trigonal LiNbO3, uniaxial strain ε = -1% along [11-20]
functional: PBE
lowest zone-center optical phonon frequency (negative if imaginary): 143.5 cm⁻¹

colquiriite-type LiCaCrF6
functional: PBE+U
net spin moment: 0.33 μB per atom

LuPb2 [I4/mmm]
functional: PBE
crystallographic density Dx: 11.30 g/cm3
average nearest-neighbour interatomic distance: 3.315 angstrom
cell parameter a: 3.910 angstrom
length of lattice vector c: 11.32 angstrom
mean distance d_avg of the 10 nearest atoms from the Pb site: 3.441 angstrom
expt.: a = 3.706, c = 13.12 Å (diffraction)

SrCaTi2O6 [Cmcm], -2.25% biaxial strain in the (010) plane, other dimensions held
functional: PET-MAD-S 1.6 (machine-learned potential)
energy difference ΔE with respect to the unstrained lattice: 15.40 meV per atom
average in-plane stress (tensile positive): -9.929 GPa

Pb2CuCdO4 [P4/mmm], 3 GPa
functional: LDA+U
DOS within ~0.2 eV of EF: 0.103 states/eV per atom

MgCdSn2O6 [R3]
functional: PBEsol
me*: 0.21 m0

Cr2CN [R-3m], ferromagnetic
functional: PBE
remark: doubtful
net spin moment: 0.83 μB per atom

HfZrO4 [C2/m]
functional: SevenNet-0 (machine-learned potential)
enthalpy of formation: -3.47 eV/atom